DFT results

Task: estimate the r²SCAN+rVV10 result for tetragonal In$_2$SnPb (I$\bar{4}$m2, no. 119).
Answer: calculated band gap 0.00 eV

In experiments on unstrained SiO2 (P42/mnm), the optical gap is 8.75 eV (single crystal, 290 K, optical absorption threshold).
Q: What does hybrid DFT (HSE06) give for stishovite (SiO$_2$) (uniaxially strained by -1% along [100])?
A: The calculated smallest direct gap is 7.708 eV.

Task: estimate the MACE-MPA-0 (machine-learned potential) result for vacancy-ordered double perovskite Rb$_2$SnCl$_6$ (Fm$\bar{3}$m, no. 225) (uniaxially strained by -2% along [001]).
Answer: energy relative to the unstrained cell 0.363 meV/atom and uniaxial stress, positive in tension -0.184 GPa

Q: What does SevenNet-0 (machine-learned potential) give for tetragonal CuAl$_4$Si (I4$_1$/amd, no. 141)?
A: The lowest optical phonon at the zone centre (negative if imaginary) is 104.7 cm⁻¹.

Task: estimate the DFT (LDA) result for orthorhombic In (Cmcm, no. 63).
Answer: lowest optical phonon at the zone centre (negative if imaginary) 25.69 cm⁻¹

Q: What does SevenNet-0 (machine-learned potential) give for LaPtAs (I41md) (+1.5% biaxial strain in the (110) plane)?
A: The lowest optical phonon at the zone centre (negative if imaginary) is 42.77 cm⁻¹.

Task: estimate the DFT (LDA) result for Sr3S2Se (P-3m1).
Answer: formation energy -2.26 eV per atom

Q: What does PET-OMAD-S (machine-learned potential) give for AgAlSe2 (P42/m)?
A: The lowest optical phonon at the zone centre (negative if imaginary) is 30.71 cm⁻¹.

Task: estimate the HISS result for cubic Y$_3$GaN (Pm$\bar{3}$m, no. 221).
Answer: calculated band gap 0.00 eV

Task: estimate the hybrid DFT (HSE06) result for monoclinic Ga$_2$Al$_3$P$_5$ (Cm, no. 8).
Answer: calculated smallest direct gap 2.785 eV

Q: What does PBEsol+DMFT give for orthorhombic WMo$_2$ (Fmmm, no. 69)?
A: The largest lasting moment of a d shell in the paramagnet is 0.052 μB, the largest instantaneous moment of a d shell is 1.733 μB and the mass enhancement of the quasiparticles is 1.067.

Task: estimate the vdW-DF-cx result for trigonal MgZn$_3$Se$_2$Te$_2$ (P3m1, no. 156) (under biaxial strain of -3.6% in the (0001) plane).
Answer: volume 26.1 Å³ per atom

Q: What does DFT-PBEsol give for tetragonal CsRbSr$_2$P$_2$ (P4mm, no. 99)?
A: The mean electron effective mass is 0.26 electron masses.

Task: estimate the vdW-DF-C09 result for rhombohedral LuLaC$_2$ (R$\bar{3}$m, no. 166) (in the unit cell of LuLaO$_2$).
Answer: density of states within about 0.2 eV of the Fermi level 1.163 states/eV per atom

Q: What does DFT-PBEsol give for monoclinic Zr$_2$W (C2/m, no. 12) (in the unit cell of Ti$_2$W)?
A: The lowest optical phonon at the zone centre (negative if imaginary) is 94.03 cm⁻¹.

Q: What does OFR2 give for tetragonal PbAgO$_2$ (P4/mmm, no. 123)?
A: The volume is 14.9 Å³ per atom.

Q: What does DFT (r2SCAN) give for trigonal Na$_2$SrS$_2$ (P$\bar{3}$m1, no. 164) (remark: doubtful)?
A: The hole mass (harmonic mean over directions) is 0.953 m_e.

Task: estimate the DFT-PBEsol result for AgMnInS3 (P1) (+1% biaxial strain in the (001) plane).
Answer: net magnetic moment 0.00 μB per atom

Task: estimate the DFT-PBEsol result for orthorhombic CaSnSSe (Pmm2, no. 25).
Answer: lowest optical phonon at the zone centre (negative if imaginary) 30.83 cm⁻¹

Q: What does DD-r²SCANH give for tetragonal LiAgB$_2$S$_4$ (I$\bar{4}$, no. 82)?
A: The calculated band gap is 3.39 eV.

Task: estimate the DFT (r2SCAN) result for triclinic Ag$_2$Sn (P$\bar{1}$, no. 2).
Answer: density of states within about 0.4 eV of the Fermi level 0.311 states/eV per atom

Q: What does DFT (LDA) give for tetragonal NiCu$_2$Al (P4/mmm, no. 123)?
A: The density of states within about 0.2 eV of the Fermi level is 0.465 states/eV per atom and the mean Fermi velocity is 5.626 10⁵ m/s.

Q: What does PET-OMat-S (machine-learned potential) give for Cu2PbSeTe2 (Cmc21)?
A: The volume is 28.7 Å³ per atom.

Task: estimate the DFT-PBEsol result for trigonal Ta$_2$CrRh$_9$ (P$\bar{3}$m1, no. 164).
Answer: calculated band gap 0.00 eV

Q: What does DFT (LDA) give for Rb2ZnO2 (I4/mmm)?
A: The elastic constant C13 is 33.08 GPa, the elastic constant C33 is 95.47 GPa, the elastic constant C44 is 1.34 GPa, the Poisson's ratio (Hill average) is 0.408, the longitudinal speed of sound in a polycrystal is 3.423 km/s and the transverse speed of sound in a polycrystal is 1.347 km/s.

Q: What does DFT-PBEsol give for monoclinic In$_2$SnGeSe$_4$ (P2/m, no. 10)?
A: The lowest optical phonon at the zone centre (negative if imaginary) is 49.02 cm⁻¹.

Q: What does SCAN give for cubic Si (Ia$\bar{3}$, no. 206) (under biaxial strain of -2.4% in the (001) plane)?
A: The energy relative to the unstrained cell is 15.18 meV/atom and the mean in-plane stress, positive in tension is -5.509 GPa.

Q: What does DFT-PBEsol give for orthorhombic In$_4$AlAs$_2$Sb$_3$ (Imm2, no. 44)?
A: The volume is 30.8 Å³ per atom.

Q: What does revTPSS give for orthorhombic MgFeO$_4$ (Pnc2, no. 30) (remark: doubtful: it includes the strain energy of another functional's geometry)?
A: The formation energy is -1.31 eV per atom.

Task: estimate the LC-ωPBE result for rhombohedral Sr$_2$ScTaO$_6$ (R$\bar{3}$, no. 148).
Answer: volume 13.0 Å³ per atom

Task: estimate the DFT-PBEsol result for VRh3 (Pm-3m) (-1.5% uniaxial strain along [111]).
Answer: density of states within about 0.2 eV of the Fermi level 0.580 states/eV per atom, mean Fermi velocity 4.945 10⁵ m/s, energy relative to the unstrained cell 5.031 meV/atom and uniaxial stress, positive in tension -8.204 GPa

Task: estimate the DFT (LDA) result for hexagonal CaPt$_3$B$_2$ (P6/mmm, no. 191).
Answer: volume 13.4 Å³ per atom